AuGa (Pnma) by DFT (PBE) => mean density of states in a window of roughly ±0.2 eV centred on E_F 0.227 states/eV per atom
(0001) rhombohedral indium(III) oxide surface, 9.6 Å thick film by PBEsol+D3(BJ) => calculated E_gap 1.47 eV; vs expt.: bulk In2O3 (corundum (α), R-3c): optical gap 3.7 eV
(101) PtAu surface (P4/mmm), 6.4 Å thick film by DFT (PBE) => calculated E_gap 0.00 eV; vs expt.: bulk Au0.5Pt0.5 (alloy): band gap 0 eV (metallic, no gap)
(11-20) CuPt-ordered GaAlAs2 surface (R3m), 12.0 Å thick film by DFT (PBEsol) => γ_surf 0.76 J m-2
Hf3TiO8 (I-42m) by DFT (PBE) => calculated E_gap 3.35 eV
Hf2TiSnS8 (Pm), isolated sheet, 1-layer by HSE03 => ionization potential 6.82 eV
RhSi (P21/c), (010) surface, 9.2 Å film by DFT (PBEsol) => mean density of states in a window of roughly ±0.2 eV centred on E_F 0.300 states/eV per atom
As4S3Se3, neutral As-on-S antisite (site 2 of 3) in a sheet, calculated in a cell of 30 atoms by RPBE+D3 (remark: doubtful) => electron work function 4.98 eV
indium(I) chloride (InCl), slab cut parallel to the (001) plane, roughly 9 Å in thickness, outermost In sites occupied by Ag by HSE06 hybrid DFT => electron affinity 3.53 eV
(110) AuGaAl surface (P4mm), 12.9 Å thick film by DFT (PBEsol) => γ_surf 0.82 J m-2
PdPt3 (Pm-3m) by rSCAN (remark: doubtful) => mean density of states in a window of roughly ±0.4 eV centred on E_F 1.495 states/eV per atom
(11-20) MgScGaO4 surface (R3m), 4.9 Å thick film by DFT (PBE) => calculated E_gap 3.07 eV
Mn2CuSn (Ama2) by PET-OMat-S (machine-learned potential) (remark: without LO-TO splitting) => highest phonon wavenumber at q = 0 (without LO–TO splitting) 242 cm⁻¹
LaOBiS2 (P4/nmm), isolated sheet, 1-layer by DFT-LDA => calculated direct gap E_g,dir 0.802 eV; vs expt.: bulk LaOBiS2 (layered BiS2-type, P4/nmm): band gap 1.1 eV (ceramic, 300 K, ultraviolet photoemission)
(10-10) Ti2CN surface (R-3m), 5.2 Å thick film by DFT (PBEsol) => average nearest-neighbor distance 1.945 angstrom, slab thickness between the outermost nuclei 4.171 angstrom, shortest interatomic distance d_min 1.917 angstrom
(11-20) Hf2Zr2CN3 surface (R3m), 6.4 Å thick film by DFT (PBEsol) => electron work function 3.28 eV
PdNiSi2 (P2_1/m), neutral Pd self-interstitial, calculated in a cell of 32 atoms by r2SCAN meta-GGA => mean density of states in a window of roughly ±0.4 eV centred on E_F 0.290 states/eV per atom
(110) CoCuAl2 surface (Cmme), 8.5 Å thick film by EAM (force field) => γ_surf 1.33 J m-2
(111) fcc nickel surface, 4.1 Å thick film by r2SCAN meta-GGA => γ_surf 2.13 J m-2; vs expt.: Ni (Fm-3m): mean surface energy 1.81 J/m² (at the melting point)
Co3Ni4Cu3 (P3m1), Fe substituting for Co (next to 6 Co and 6 Ni), 16.7% Fe by DFT (PBEsol) => mean density of states in a window of roughly ±0.4 eV centred on E_F 0.929 states/eV per atom, DOS spin polarization near E_F -42.91 %, total magnetization of the cell 14.47 μ_B, largest local magnetic moment (spin contribution) 2.384 μ_B
Cd2SSe (P-4m2), neutral Cd vacancy defect, 32-atom host supercell, chemical potentials taken from the elemental phases by DFT (PBEsol) (remark: doubtful: it includes the strain energy of another functional's geometry) => E_form 3.77 eV
β-tin Si (I41/amd), neutral C interstitial, 32-atom cell, from the pure elements by PBE+D3(BJ) (remark: doubtful: it includes the strain energy of another functional's geometry) => E_form 2.02 eV
Y2ScAlO6 (R-3), neutral Al vacancy, 40-atom cell by r2SCAN meta-GGA => average outward breathing displacement of the defect's nearest neighbours 0.149 angstrom, largest displacement magnitude among host-lattice atoms 0.547 angstrom
NaScHgCd (P4mm), neutral Na-on-Cd antisite, 32-atom host supercell, chemical potentials taken from the elemental phases by PET-MAD-S 1.6 (machine-learned potential) => E_form 0.69 eV